witherite (BaCO3) (Pnma)
functional: hybrid DFT (HSE06)
average volume per atom: 15.4 Å³/atom
observed: volume 15.22 Å³/atom (diffraction)

AlGeO3 (C2/m)
functional: hybrid DFT (HSE06)
average volume per atom: 10.6 Å³/atom

BaO2 (Pnnm)
functional: DFT (r2SCAN)
average volume per atom: 18.1 Å³/atom
observed: BaO2 (I4/mmm): volume 16.33 Å³/atom (diffraction)

HfW2O8 (C2/c)
functional: r2SCAN+U
average volume per atom: 13.1 Å³/atom

Nd2Cd6S9 (P31m)
functional: DFT (r2SCAN)
average volume per atom: 26.5 Å³/atom

BeCP2 (I-42d)
functional: DFT (r2SCAN)
average volume per atom: 12.2 Å³/atom

SrAl2O(BO3)2 (R32)
functional: PBE0
average volume per atom: 13.9 Å³/atom
observed: volume 13.84 Å³/atom (diffraction)

YTiRuO6 (P21/c)
functional: DFT (r2SCAN)
average volume per atom: 11.4 Å³/atom

KGaSb4 (Pnma)
functional: r2SCAN+rVV10
average volume per atom: 32.5 Å³/atom

B1 scandium arsenide
functional: DFT (r2SCAN)
average volume per atom: 20.5 Å³/atom
observed: volume 20.39 Å³/atom (diffraction)

Rh4Pd6CdSi5 (Pm)
functional: DFT-PBEsol
average volume per atom: 14.0 Å³/atom

Cu3ScGa2O6 (P-3m1)
functional: r2SCAN+U
average volume per atom: 11.5 Å³/atom

Ba3P (P-31m)
functional: r2SCAN+rVV10
average volume per atom: 53.6 Å³/atom

Li2Rh (P6/mmm)
functional: DFT (r2SCAN)
average volume per atom: 13.2 Å³/atom

NaSrLaZn3O6 (P1)
functional: DFT (r2SCAN)
average volume per atom: 14.6 Å³/atom

V2S5 (P1)
functional: DFT (r2SCAN)
average volume per atom: 21.2 Å³/atom